DFT results

Ge1 Ni1 O4 Zn1 (space group Imma); r2SCAN+U; V/N 10.2 Å³/atom
Na3 Nb1 O4 (space group I-43m); r2SCAN meta-GGA; V/N 12.1 Å³/atom [measured: Na3 Nb1 O4 (C2/m): volume = 12.25 Å³/atom (300 K, diffraction)]
O5 Sn1 Zn4 (space group Iba2); r2SCAN+rVV10; V/N 13.4 Å³/atom
Bi3 Ca1 Mg5 (space group P312); r2SCAN meta-GGA; V/N 28.8 Å³/atom
Cd1 Co2 Zr2 (space group P4/mbm); r2SCAN meta-GGA; V/N 17.3 Å³/atom
Fe3Ni4 (space group I4/mmm); r2SCAN meta-GGA; V/N 11.2 Å³/atom
Ti2Nb3Fe10Sn5 (space group I4/mmm); r2SCAN meta-GGA; V/N 14.7 Å³/atom
Al2 Mg1 O4 (space group Pmn2_1); r2SCAN meta-GGA; V/N 12.1 Å³/atom [measured: Al2 Mg1 O4 (Fd-3m): volume = 9.87 Å³/atom (diffraction)]
Mg1 Ru2 Se5 (space group P6_3/mmc); r2SCAN+rVV10; V/N 20.1 Å³/atom
N4 Ni1 Th4 (space group I4/mmm); r2SCAN meta-GGA; V/N 16.7 Å³/atom
B1 In1 Se5 Sn1 (space group P1); r2SCAN+rVV10; V/N 23.9 Å³/atom
B2 Hf5 Ti2 (space group Pmma); r2SCAN meta-GGA; V/N 17.3 Å³/atom